Calculated properties

Zr$_{4}$Bi$_{3}$ (I$\bar{4}$3d)
functional: rMS-RPBEl
electronic density of states near the Fermi level (within about 0.4 eV): 0.775 states/eV per atom

LaRuZn, slab cut parallel to the (10$\bar{1}$0) plane, roughly 12 angstroms thick, using the ordered phase's crystallographic axes, outermost lanthanum atoms replaced by neodymium
functional: GGA-PBEsol
mean nearest-neighbor separation: 2.623 Å
thickness excluding van der Waals radii: 10.59 Å
substituent–host nearest-neighbor distance in the film: 2.459 Å

Hf5In (P-62m)
functional: r²SCAN
unit-cell edge length a: 5.481 Å
lattice constant c: 5.084 Å

CaMg$_{2}$Ti$_{2}$O$_{7}$ (Imm2), neutral Va$_{\mathrm{O}}$ (site 4 of 4), 24-atom supercell
functional: HSE
calculated widest band gap in the vicinity of the Fermi level: 3.106 eV
calculated ε(lowest unoccupied) − ε(highest occupied): 0.000 eV
total spin magnetic moment of the cell: 2 Bohr magnetons
maximum site-projected spin moment: 0.684 Bohr magnetons

CuBiO3, (100) film, about 10 Å thick (on the ordered crystal's own axes), with P for the outermost Bi
functional: r²SCAN
remark: doubtful: the cell isn't fully relaxed
net spin moment: 0.27 Bohr magnetons per atom

lithium metagallate (I$\bar{4}$2d)
functional: HISS
calculated minimum vertical band gap: 6.041 eV
measured: LiGaO2 (Pna21): band gap = 5.6 eV (powder, optical band gap)

tavorite LiFeSO$_{4}$F, neutral Va$_{\mathrm{Li}}$, 32-atom supercell
functional: WC
remark: doubtful
total spin magnetic moment of the cell: 0.055 Bohr magnetons
maximum site-projected spin moment: 3.722 Bohr magnetons

LaIrZn, (11-20) film, about 11 Å thick, with Co for the outermost Ir
functional: N12
electronic density of states near the Fermi level (within about 0.2 eV): 0.661 states/eV per atom

(100) Tl$_{2}$TiO$_{3}$ surface (Pnma), 18.9 Å thick film
functional: TASK
electron affinity (EA): 1.21 eV

Y$_{3}$CuAl$_{3}$ (P$\bar{1}$)
functional: BEEF-vdW
electronic density of states near the Fermi level (within about 0.4 eV): 0.873 states/eV per atom

Sr$_{3}$Au$_{4}$Cu$_{2}$ (C2/m), Zn$_{\mathrm{Cu}}$, substitution level 1/6
functional: BEEF-vdW
electronic density of states near the Fermi level (within about 0.4 eV): 0.401 states/eV per atom

Ag$_{2}$AuVTe$_{4}$ (P$\bar{4}$2m)
functional: PET-OMat-S (machine-learned potential)
cell volume per atom: 33.5 A^3/atom

Ba3Ga2Si4 (C2/m), (001) surface, 8.8 Å film
functional: HSE
calculated E$_{gap}$: 0.00 eV

CaPd4Sn2 (I4/mcm), Li substituting for Pd, 1 in 16
functional: GGA-PBEsol
ΔE$_{sub}$: 0.05 eV

HfTi4C5 (C2/m), (110) surface, 8.8 Å film
functional: HISS
calculated E$_{gap}$: 0.00 eV

GaAl$_{3}$P$_{3}$As, slab cut parallel to the (11$\bar{2}$0) plane, roughly 10 angstroms thick, using the ordered phase's crystallographic axes, outermost arsenic atoms replaced by nitrogen
functional: r²SCAN
electron affinity (EA): 3.64 eV

Rb$_{2}$PdO$_{2}$ (Immm)
functional: GGA-PBEsol
ΔH$_{f}$: -1.02 eV/atom

FrKCl$_{2}$ (R$\bar{3}$m)
functional: PBEsol+SOC
cell volume per atom: 36.5 A^3/atom

(10$\bar{1}$1) divanadium trisulfide surface (R$\bar{3}$c), 4.6 Å thick film
functional: TM
remark: doubtful: it includes the strain energy of another functional's geometry
surface energy γ: 0.67 J m-2

Ti4Ir4Si3Ge (Pm)
functional: GGA-PBEsol
ΔH$_{f}$: -0.97 eV/atom

(001) indium orthoniobate surface (C2/m), 13.3 Å thick film
functional: HSE
electron affinity (EA): 4.93 eV

(110) W$_{2}$Co$_{3}$Pt$_{4}$ surface (C2/m), 10.3 Å thick film
functional: PET-OMat-S (machine-learned potential)
surface energy γ: 2.57 J m-2

Mg$_{2}$Zn$_{3}$S$_{4}$Se (Cm), neutral Va$_{\mathrm{S}}$ (site 3 of 4), pure-element reservoirs, 30-atom supercell
functional: GGA-PBEsol
remark: doubtful: it relaxed to a cell whose proportions differ from the given one's by over 8%
ΔE$_{f}$: 3.78 eV

Cs2NiH4 (I4/mmm)
functional: GGA-PBEsol
elastic stiffness constant C$_{13}$: 10.15 GPa
elastic stiffness constant C$_{33}$: 27.88 GPa
elastic stiffness constant C$_{44}$: 5.97 GPa
Poisson's ratio from the Hill-averaged bulk and shear moduli: 0.323
polycrystalline longitudinal elastic wave velocity v$_{l}$: 2.418 km s⁻¹
polycrystalline shear wave velocity: 1.237 km s⁻¹